Ag2GeS3 (#36)
functional: r2SCAN+rVV10
volume per atom: 22 Å³ per atom
experimental value: volume = 22.06 Å³/atom (diffraction)

YCo3B2 (#191)
functional: GGA-PBEsol
volume per atom: 11 Å³ per atom
experimental value: volume = 11.18 Å³/atom (diffraction)

LaMg4Ni2 (#136)
functional: r²SCAN
volume per atom: 20 Å³ per atom

Gd2O2Te (#139)
functional: r²SCAN
volume per atom: 20 Å³ per atom
experimental value: volume = 19.67 Å³/atom (diffraction)

RbSrBO3 (#194)
functional: r²SCAN
volume per atom: 16 Å³ per atom

V3S4 (#12)
functional: r2SCAN+U
volume per atom: 17 Å³ per atom
experimental value: volume = 15.62 Å³/atom (diffraction)

AgP2 (#14)
functional: HSE
volume per atom: 19 Å³ per atom
experimental value: volume = 18.76 Å³/atom (diffraction)

Ag2CuAsSe4 (#82)
functional: GGA-PBEsol
volume per atom: 24 Å³ per atom

CoSbAs (#14)
functional: r²SCAN
volume per atom: 18 Å³ per atom

La2Al17 (#166)
functional: r²SCAN
volume per atom: 18 Å³ per atom

anti-K2NiF4-type Ba4Sb2O
functional: r²SCAN
volume per atom: 36 Å³ per atom
experimental value: volume = 33.55 Å³/atom (diffraction)

Ag2CdSiTe3Se (#1)
functional: r2SCAN+rVV10
volume per atom: 29 Å³ per atom

LiVOF3 (P21)
functional: r2SCAN+U
volume per atom: 12 Å³ per atom

CaMg5 (#189)
functional: r²SCAN
volume per atom: 25 Å³ per atom

Ca3SbBO3 (#194)
functional: r2SCAN+rVV10
volume per atom: 18 Å³ per atom

Ag2B2Se3S (#5)
functional: HSE
volume per atom: 18 Å³ per atom